DFT results

La2Ag4ZnPb (space group R-3m), on the lattice of La2Ag4ZnGa by DFT-LDA → electronic density of states near the Fermi level (within about 0.2 eV) 0.445 states/eV per atom
Nb3Mo2N5 (space group C2/m), on the lattice of Nb3Cr2N5 by RPBE → calculated bandgap energy 0.00 eV
rhombohedral Li₂NbTaO₆ (space group R3) by DFT (PBE) → unit cell dimension a 5.250 Å, c lattice constant 14.45 Å, mass density 5.541 g/cc, mean nearest-neighbour distance 1.960 Å
monoclinic W₄S₅Se₃ (space group Pm), Pm order with 45% unlike pairs by PBE+D3(BJ) → atomic volume 18.4 Å³ per atom
rhombohedral CdZnSn₂O₆ (space group R3), R3 order with 50% unlike pairs by HSE06@PBE → calculated bandgap energy 1.91 eV
tetragonal IrCoNiAl₃ (space group P4mm), on the lattice of IrPtNiAl3 by DFT (PBEsol) → mean nearest-neighbour distance 2.560 Å, average of the 14 shortest interatomic distances from the Co site 2.718 Å
hexagonal CdSe, +3% uniaxial strain along [0001] by PET-OMAD-S+D3(BJ) (machine-learned potential) → atomic volume 27.5 Å³ per atom; vs measured: unstrained CdSe (P63mc): volume 28.05 Å³/atom (diffraction)
Hf2ZrCN2 (space group C2), Imm2 order by DFT (PBEsol) → unit cell dimension a 5.571 Å, unit-cell parameter b 9.667 Å, c lattice constant 3.220 Å, mass density 11.45 g/cc, mean nearest-neighbour distance 2.253 Å
Ba2TiPbO6 (space group Amm2), +2.4% biaxial strain in the (100) plane by DFT (PBEsol) (remark: doubtful) → conduction-band effective mass 0.88 m_e
cubic EuBaHfTiO₆ (space group F4̄3m) by DFT (PBE) → mass density 7.545 g/cc, mean nearest-neighbour distance 2.175 Å, unit cell dimension a 8.135 Å, average of the 12 shortest interatomic distances from the Ba site 2.877 Å
cubic RbPbBr3 (space group Pm-3m) by DFT (PBEsol) → formation enthalpy -1.33 eV/atom
monoclinic Ta₃Ir₂Co₆Al (space group Cm), at 6 GPa by DFT (PBEsol) → atomic volume 12.7 Å³ per atom
tetragonal Cs₂AgYI₆ (space group P4/mmm) by r2SCAN meta-GGA → mass density 4.452 g/cc, mean nearest-neighbour distance 3.183 Å, unit cell dimension a 6.034 Å, c lattice constant 12.54 Å, average of the 6 shortest interatomic distances from the Y site 3.000 Å
famatinite Cu₃SbS₄ by DFT (PBEsol) → electronic density of states near the Fermi level (within about 0.2 eV) 0.252 states/eV per atom
trigonal TiS₂ (space group P3̄m1), +2% biaxial strain in the (0001) plane by DFT-LDA (remark: without LO-TO splitting) → ω_max(Γ) 375 cm^-1
monoclinic PtTa₂P₃F₃ (space group Cm) by r2SCAN+rVV10 → atomic volume 16.1 Å³ per atom
monoclinic CdZn₃S₃Se (space group Pm), +1% biaxial strain in the (001) plane by DFT (PBEsol) → lowest zone-center optical phonon frequency (negative if imaginary) 45.52 cm^-1, mean clamped-ion dielectric constant 6.412, direction-averaged n(0) 2.532
orthorhombic Ca₂TiSnO₆ (space group Pmm2) by DFT (PBE) (remark: doubtful) → conduction-band effective mass 0.71 m_e
orthorhombic PdCu₇ (space group Pmm2) by DFT (PBEsol) → calculated bandgap energy 0.00 eV
HfO2 (space group Pca21) by DFT (PBE) → formation enthalpy -3.54 eV/atom; vs measured: HfO2 (monoclinic, P21/c): formation enthalpy -1144.7 kJ/mol (298 K)
stishovite (SiO₂) by DFT (PBE) → modulus of rigidity (Hill average) 201.7 GPa, Young's modulus E in the Hill approximation 484.5 GPa, elastic modulus C11 391.7 GPa, elastic modulus C12 164.4 GPa, elastic modulus C13 176.4 GPa; vs measured: shear modulus 220 GPa (stishovite, 298 K, Voigt-Reuss-Hill average), Young's modulus 536.2 GPa (stishovite), C11 453 GPa (stishovite (rutile structure), 298 K), C12 211 GPa (stishovite (rutile structure), 298 K), C13 203 GPa (stishovite (rutile structure), 298 K)
rhombohedral Ag₂Ge₂O₃ (space group R3̄m) by DFT (PBEsol) → atomic volume 14.2 Å³ per atom
In2YAlN4 (space group P3m1), +1.5% biaxial strain in the (0001) plane by PET-OMAD-S (machine-learned potential) → atomic volume 15.0 Å³ per atom
tetragonal HfZrO₄ (space group P4̄m2), -1.6% uniaxial strain along [110] by GW (G0W0 from PBE) → calculated bandgap energy 5.88 eV
tetragonal CdHg₄S₅ (space group I4̄m2), +1.5% uniaxial strain along [110] by Stillinger-Weber (force field) → atomic volume 25.2 Å³ per atom
ZrO2 (space group P42/nmc), -3.6% biaxial strain in the (110) plane, other dimensions held by rigid-ion Morse (force field) (remark: doubtful) → total energy per atom referenced to zero strain 78.14 meV per atom, half-trace of the in-plane stress tensor (compression negative) -34.49 GPa
cubic Pb₂HfTiO₆ (space group Fm3̄m), -1.5% biaxial strain in the (001) plane by DFT (PBEsol) → atomic volume 12.7 Å³ per atom
monoclinic TiVO₄ (space group Pc), +0.5% uniaxial strain along [001] by DFT (PBE) → unit cell dimension a 5.499 Å, unit-cell parameter b 4.596 Å, c lattice constant 5.483 Å, mass density 4.313 g/cc, mean nearest-neighbour distance 1.850 Å, shortest V–neighbor distance in the first coordination shell 1.841 Å
VCoSi (space group Pnma), +1.5% biaxial strain in the (001) plane by PET-OMAD-S (machine-learned potential) → atomic volume 11.9 Å³ per atom; vs measured: unstrained VCoSi (Pnma): volume 12.23 Å³/atom (293 K, diffraction)
hexagonal TaWTe₄ (space group P6̄m2) by DFT-LDA → electronic density of states near the Fermi level (within about 0.2 eV) 0.547 states/eV per atom
orthorhombic GeSi₂O₆ (space group C222), +1.6% biaxial strain in the (010) plane, other dimensions held by PET-OMAD-S (machine-learned potential) → total energy per atom referenced to zero strain 6.365 meV per atom, half-trace of the in-plane stress tensor (compression negative) 4.254 GPa
NbN (space group I41md) by r2SCAN meta-GGA → elastic modulus C33 646.8 GPa, elastic modulus C44 221.5 GPa, Poisson's ratio νH in the Hill approximation 0.203, vL (polycrystal) 8.980 km s⁻¹, isotropic aggregate VS 5.479 km s⁻¹, θD from elastic constants 813.4 K; vs measured: NbN (hexagonal epsilon-NbN, P63/mmc): Poisson's ratio 0.272 (ceramic, 300 K, ultrasonic interferometry), longitudinal speed of sound 8.77 km/s (ceramic, 300 K, ultrasonic interferometry), transverse speed of sound 4.91 km/s (ceramic, 300 K, ultrasonic interferometry); NbN (phase not stated): Debye temperature 309 K